Calculated properties

Compound & Space group & Case & Functional & Remark & Result & expt. \\
\hline
BaPbZr2O6 & Cmmm & - & DFT (PBE) & - & structural energy difference relative to the Amm2 form 11.70 meV/atom & - \\
zinc-blende aluminum arsenide & - & biaxially strained by -3% in the (001) plane & DFT (PBE) & - & softest optical mode frequency at q = 0 (negative if unstable) 355.8 1/cm; average ε_∞ 9.420; mean long-wavelength refractive index 3.069 & unstrained AlAs (F-43m): electronic permittivity = 8.16, refractive index = 2.97 (300 K) \\
HfZr2TiO8 & #111 & biaxially strained by +0.75% in the (001) plane & PET-OMat-S+D3(BJ) (machine-learned potential) & - & volume per atom 11.0 Å³/atom & - \\
CoPd2Pt & #8 & - & EAM (force field) & - & G_Hill 68.81 GPa; isotropic Young's modulus in the Voigt–Reuss–Hill (VRH) scheme 188.8 GPa; ν_VRH 0.371; longitudinal wave velocity of the polycrystalline aggregate 4.902 km s⁻¹; transverse sound velocity v_t of the polycrystalline aggregate 2.217 km s⁻¹; Θ_D (elastic) 309.9 K & - \\
HfGeO4 & P-4m2 & - & AM05 & doubtful & directionally averaged hole effective mass (harmonic mean) 1.647 m_e & - \\
calcium magnesium silicide & #62 & uniaxial [001] strain of +0.8% & DFT (PBE) & - & softest optical mode frequency at q = 0 (negative if unstable) 119.3 1/cm & - \\
La3RuAl2O9 & #65 & - & r2SCAN+rVV10 & doubtful & largest local magnetic moment (spin contribution) 0.365 Bohr magnetons & - \\
ZrTaC2 & P4/mmm & - & r2SCAN meta-GGA & - & second-order elastic constant C13 123.0 GPa; second-order elastic constant C33 609.9 GPa; second-order elastic constant C44 190.0 GPa; ν_VRH 0.207; longitudinal wave velocity of the polycrystalline aggregate 7.366 km s⁻¹; transverse sound velocity v_t of the polycrystalline aggregate 4.477 km s⁻¹ & - \\
In2Fe2CSe & #99 & biaxially strained by -1.6% in the (001) plane & DFT (PBEsol) & - & length of lattice vector a 3.514 Å; lattice constant c 8.284 Å; crystallographic density D_x 7.019 g/cc; mean distance to the closest neighbouring atom 2.322 Å; distance from indium to the closest atom in its first coordination shell 2.817 Å; maximum first-shell In–neighbour separation r_max 3.736 Å & - \\
Y2LuScO6 & #156 & - & DFT (PBE) & - & directionally averaged hole effective mass (harmonic mean) 0.904 m_e & - \\
HfNbC2 & P4/mmm & - & DFT (PBEsol) & - & E_form -0.82 eV per atom & - \\
RuFe3C4 & #146 & -2.25% equibiaxial strain in (11-20), other strain components zero & AM05 & doubtful: the k-points may have missed a band edge, or a crossing of bands & calculated band gap 0.21 eV & - \\
zinc-blende cadmium telluride & #216 & +3% equibiaxial strain in (111), other strain components zero & DFT (PBEsol) & - & mean distance to the closest neighbouring atom 2.840 Å; distance from tellurium to the closest atom in its first coordination shell 2.840 Å; maximum first-shell Te–neighbour separation r_max 2.864 Å & - \\
titanium orthosilicate & #65 & - & PW91+U & - & directionally averaged hole effective mass (harmonic mean) 1.708 m_e; G_Hill 144.8 GPa; isotropic Young's modulus in the Voigt–Reuss–Hill (VRH) scheme 361.5 GPa & - \\
Zr3NbMo2N6 & #8 & - & PET-MAD-S 1.6 (machine-learned potential) & - & E_form -1.22 eV per atom & - \\
Ag2PbSnTe4 & #82 & biaxially strained by +0.8% in the (001) plane & DFT (PBEsol) & - & length of lattice vector a 6.565 Å; lattice constant c 13.27 Å; crystallographic density D_x 6.111 g/cc; mean distance to the closest neighbouring atom 2.804 Å; distance from tellurium to the closest atom in its first coordination shell 2.748 Å; maximum first-shell Te–neighbour separation r_max 3.108 Å & - \\
ScGe2SbTe5 & #156 & uniaxial [11-20] strain of +1% & DFT-LDA & - & directionally averaged hole effective mass (harmonic mean) 0.117 m_e & - \\
B2 TiCu & #221 & initial space group P4/mmm & AM05 & doubtful: it includes the strain energy of another functional's geometry & E_form -0.03 eV per atom & TiCu (P4/nmm): formation enthalpy = -22.2 kJ/mol (powder, calorimetry) \\
InGaAsSb & #160 & - & PET-OMAD-S (machine-learned potential) & - & second-order elastic constant C44 21.40 GPa; ν_VRH 0.287; Vickers hardness H_V from an empirical formula 3.796 GPa; longitudinal wave velocity of the polycrystalline aggregate 3.882 km s⁻¹; transverse sound velocity v_t of the polycrystalline aggregate 2.123 km s⁻¹; Θ_D (elastic) 231.1 K & - \\
LaIrGe3 & #107 & biaxially strained by +2% in the (001) plane & DFT (PBEsol) & - & volume per atom 20.0 Å³/atom & - \\
BaSrZr2O6 & Amm2 & started as Cm & MACE-MPA-0 (machine-learned potential) & - & structural energy difference relative to the Amm2 form 0.00 meV/atom & - \\
Ni2Ti2O7 & #12 & - & PBE+U & - & E_form -2.15 eV per atom & - \\
anti-CdCl2-type cesium oxide & #166 & biaxially strained by +1.2% in the (0001) plane & DFT (PBEsol) & - & low-frequency dielectric constant 12.4 & - \\
Fe2Co3Ag3 & P4mm & -0.75% uniaxial strain along [001] & EAM (force field) & - & volume per atom 13.7 Å³/atom & - \\